DFT results

Measurements on GaTe0.5Se0.5 (alloy, monoclinic, C2/m) find a band gap of 1.8 eV (nanostructure, photoluminescence). A two-dimensional (2D) nanosheet of Ga2 Se1 Te1 (Pnma) (1L nanosheet) was studied in HSE06+D3, where its calculated band gap equals 2.33 eV.
Within LDA, a (010)-oriented Ge2 Pt1 Rh1 surface (Pmn2_1) (16.6 Å thin film) (remark: doubtful: it includes the strain energy of another functional's geometry) is found to have a surface energy of 2.26 J/m².
The (100) surface of Nb2Mo3 (C2/m) (6.5 Å film) was studied in PBEsol, where its surface energy equals 3.09 J/m².
N replacing S (N_S) (site 3 of 4) in Cd4 S4 Se3 Zn3 (R3m) (1 in every 12 substituted) was studied in r²SCAN, where its substitution energy equals 3.74 eV.
Within r²SCAN, Mn6CN2 (P-31m) (remark: doubtful) is found to have a volume of 10.1 Å³ per atom.
Within PBEsol+DMFT, Cu1 Ga2 Ir4 Ni1 (P4/mmm) is found to have a largest lasting moment of a d shell in the paramagnet of 0.364 μB and a largest instantaneous moment of a d shell of 1.081 μB.
Au replacing Ag (Au_Ag) (site 2 of 3) in Ag5 Pd3 (Cmmm) (1 in every 20 substituted) was studied in r²SCAN, where its lattice constant a equals 7.875 Å, its lattice constant b equals 8.129 Å, its lattice constant c equals 4.076 Å, its mean distance from the doped site to its 12 nearest neighbours equals 2.847 Å and its change in volume per atom equals 0.073 %.
Within HSE06, Au1 Ga1 N2 Zr4 (P-6m2) is found to have a density of states within about 0.2 eV of the Fermi level of 0.314 states/eV per atom.
Within r²SCAN, Ti replacing Fe (Ti_Fe) (next to 4 Fe and 4 Si) in D03 Fe3Si (1 in every 24 substituted) (remark: doubtful) is found to have a density of states within about 0.4 eV of the Fermi level of 0.702 states/eV per atom, a spin polarisation near the Fermi level of -42.49 %, a net spin moment of the cell of 50.09 μB and a largest spin moment on one atom of 2.723 μB.
Within HSE06, BaBiO3 (P-1) is found to have a calculated band gap of 0.65 eV.
Within SCAN+rVV10, the (11-20) surface of HfAuAl (P63/mmc) (8.9 Å film) is found to have a density of states within about 0.2 eV of the Fermi level of 0.866 states/eV per atom.
Within PBEsol+D3(BJ), a film with its surfaces parallel to the (100) planes of Cs1 H1 Se1 (roughly 10 angstroms thick, using the ordered phase's crystallographic axes) is found to have an ionization energy of 3.82 eV.
Within N12, neutral interstitial O (O_i) in Cs1 Ir1 O4 Rb2 (I-4m2) (32-atom supercell, referenced to the pure elements) (remark: doubtful: it includes the strain energy of another functional's geometry) is found to have a formation energy of -0.40 eV.
Within r²SCAN, a neutral Au-on-Ru antisite (Au_Ru) in Au1 Nb6 Ru1 (Pm-3) (32 atoms per supercell) is found to have a density of states within about 0.4 eV of the Fermi level of 0.864 states/eV per atom.
Al5 Ga1 La2 (Amm2) was studied in PET-MAD-S 1.6 (machine-learned potential), where its bulk modulus equals 57 GPa.
Sb substituting for Al (site 1 of 3) in MnAl6 (Cmcm) (1 in 24) was studied in r2SCAN+rVV10, where its substitution energy equals 1.04 eV.
a (010)-oriented C1 Co1 Fe1 Ge2 La2 surface (Cm) (10.1 Å thin film) was studied in HSE06, where its work function equals 3.66 eV.
The (110) surface of Nb5Cu (P4/mmm) (9.3 Å film) was studied in rev-vdW-DF2 (remark: doubtful: it includes the strain energy of another functional's geometry), where its surface energy equals 2.37 J/m².
Within MEAM (force field), a (001)-oriented Co4 Fe1 Ni7 surface (P-1) (6.0 Å thin film) is found to have a surface energy of 1.70 J/m².
Within PBEsol, the neutral Ca vacancy (V_Ca) (14-fold site) in Ca9 O2 Sn3 (P-3m1) (28 atoms per supercell) (remark: doubtful: the moment doesn't fit the electron count, so bands are partly filled on this k-mesh) is found to have a net spin moment of the cell of 1.875 μB and a largest spin moment on one atom of 0.052 μB.
Within HSE06, a (001) film of Au5Ag6Ga (about 12 Å thick ({110} on the underlying tetragonal axes)) (remark: doubtful) is found to have a density of states within about 0.2 eV of the Fermi level of 0.279 states/eV per atom.
The (100) surface of rutile CrO2 (P42/mnm) (8.8 Å film) was studied in PBEsol, where its density of states within about 0.2 eV of the Fermi level equals 0.376 states/eV per atom, its spin polarisation near the Fermi level equals 99.92 % and its largest spin moment on one atom equals 2.134 μB.
Se replacing O (Se_O) (site 3 of 6) in delta′-SrSiO3 (1 in every 24 substituted) was studied in HSE06, where its calculated widest gap near the Fermi level equals 5.393 eV and its calculated gap between filled and empty levels equals 5.393 eV.
Ta replacing Y (Ta_Y) in fergusonite-type YVO4 (1 in every 4 substituted) was studied in PBEsol (remark: doubtful: it relaxed to a cell whose proportions differ from the given one's by over 8%), where its net spin moment of the cell equals 1.999 μB and its largest spin moment on one atom equals 0.671 μB.